DFT results

- TiTaNb [I4mm], (100) surface, 8.2 Å film: r2SCAN E_vac − EF 3.5 eV
- FePd8 (110) [I4/mmm], 11.6 Å thick layer: r2SCAN E_vac − EF 4.9 eV
- iron disilicide (FeSi2) [Fm-3m], (110) face, 9.4 Å thick layer: r2SCAN E_vac − EF 4.8 eV; vs experiment: FeSi2 (Cmce): work function 4.7 eV (film, ultraviolet photoelectron spectroscopy)
- SrZn2Sn2 (100) [P2_1/m], 18.7 Å thick layer: MS0 E_vac − EF 3.6 eV
- LaPdGeP (100) [P4/nmm], 12.5 Å thick layer: vdW-DF-cx E_vac − EF 3.6 eV
- V4WRu, (110) film, around 8 Å in thickness: HSE12 E_vac − EF 4.8 eV
- PdAgSn2, (11-20) film, thickness ≈ 10 Å, Bi substituted for the outermost Sn: PBEsol E_vac − EF 4.4 eV
- V2Ni3 (001) [Cmcm], 8.2 Å thick layer: r2SCAN E_vac − EF 4.7 eV
- Mg3RhCu2 [P-3m1], (10-10) surface, 11.4 Å film: r2SCAN+D3(BJ)-ATM E_vac − EF 3.7 eV
- W2Co3Ni3 [R32], (10-10) surface, 7.7 Å film: PBEsol E_vac − EF 4.8 eV
- Y4RuCu3 [P4/mmm], (110) surface, 4.8 Å film: BEEF-vdW E_vac − EF 3.3 eV
- Au8Sb, (110) film, about 13 Å thick, with Cu for the outermost Au: HSE06 E_vac − EF 4.1 eV
- VMo4 (001) [C2/m], 10.7 Å thick layer: HSE06 E_vac − EF 3.9 eV
- GaGe2Bi (110) [I-42d], 8.5 Å thick layer: PBEsol E_vac − EF 4.3 eV
- Pt5P2 [C2/c], (001) surface, 11.0 Å film: r2SCAN E_vac − EF 4.8 eV
- Ti2CoGa3 (10-10) [P6_3/mmc], 8.7 Å thick layer: r2SCAN E_vac − EF 4.0 eV
- BaNiGe (100) [P4/nmm], 10.3 Å thick layer: PBEsol E_vac − EF 2.7 eV
- OsGa2 (001) [Fddd], 8.7 Å thick layer: BLYP E_vac − EF 4.0 eV
- Fe2Rh2Pt5 (001) [Fmmm], 11.5 Å thick layer: BEEF-vdW E_vac − EF 5.4 eV
- Pd6Cu5Ge, (010) film, about 13 Å thick (on the ordered crystal's own axes): LDA E_vac − EF 5.0 eV
- Nb3W (0001) [R-3m], 3.7 Å thick layer: r2SCAN E_vac − EF 3.7 eV
- VTaC2, (100) film, thickness ≈ 13 Å, W substituted for the outermost V: PBEsol E_vac − EF 4.1 eV
- Pd4Au5, (001) film, slab thickness ca. 12 Å, Miller indices {100} in the underlying cubic lattice, Zn substitution at the outermost Au positions: HSE06 (remark: doubtful) E_vac − EF 4.7 eV
- Fe3Co2Pt4 [C2/m], (100) surface, 7.9 Å film: PBEsol E_vac − EF 4.6 eV
- Ta6W5Mo (010) [Immm], 13.6 Å thick layer: HISS E_vac − EF 5.1 eV
- Zr8N3O2 (110) [C2/m], 11.0 Å thick layer: r2SCAN E_vac − EF 3.0 eV
- Pd2AuZn (110) [Fm-3m], 11.0 Å thick layer: WC E_vac − EF 4.9 eV
- Ba2CaBiO6 (11-20) [R-3], 6.1 Å thick layer: PBEsol E_vac − EF 5.6 eV
- PbNbF6 (001) [Fm-3m], 8.8 Å thick layer: r2SCAN+SOC E_vac − EF 3.4 eV
- CaZr5N6 (010) [C2/m], 14.6 Å thick layer: PBEsol E_vac − EF 2.9 eV
- WPt5Zn4 (101) [P4/mmm], 5.5 Å thick layer: HSE06 E_vac − EF 4.8 eV
- Y2AgSe (110) [Cmcm], 7.8 Å thick layer: PBEsol E_vac − EF 3.0 eV